Crystal  Space group  Functional  Remark  Calculated band gap [eV]  lab value
K₂MnI₂Br₂  C2/m  DFT-HSE06  -  4.2  -
C₃₂H₁₆GeI₄N₈  P1̄  r2SCAN+rVV10  -  1.2  -
Ag₅SF₅  C2/m  DFT-HSE06  -  0.0  -
C₇H₄IN  P2₁/c  DFT-HSE06  -  3.9  -
AuRhCl4  C2/c  DFT-HSE06  -  3.1  -
Ra₂U₂O₇  Imma  r2SCAN+U  -  2.2  -
RbAgThCl₆  P3̄1c  DFT-HSE06  -  5.3  -
CeNi₂B₂C  I4/mmm  DFT-r2SCAN  -  0.0  band gap = 0 eV (LuNi2B2C type, a metal, no gap)
RbOsTeO₆  P312  DFT-HSE06  -  2.0  -
A-site-ordered perovskite EuCu₃Fe₄O₁₂  -  r2SCAN+U  -  0.2  band gap = 0.12 eV (A-site ordered quadruple perovskite, low-temperature antiferromagnetic insulator, ceramic, infrared reflectivity)
Yb₈Ge₃Sb₅  I4/mmm  r2SCAN+rVV10  -  0.0  -
LaEr₃S₆  P2₁/m  DFT-HSE06  4f levels left out  1.8  -
Ac₂NiNpO₈  P1̄  DFT-HSE06  -  2.5  -
CsCuZrTeS₂  Cmcm  DFT-HSE06  -  0.4  -
TiV₅W₂  I4/mmm  DFT-r2SCAN  -  0.0  -
Ra2HgO2I2  C2/m  DFT-HSE06  -  4.1  -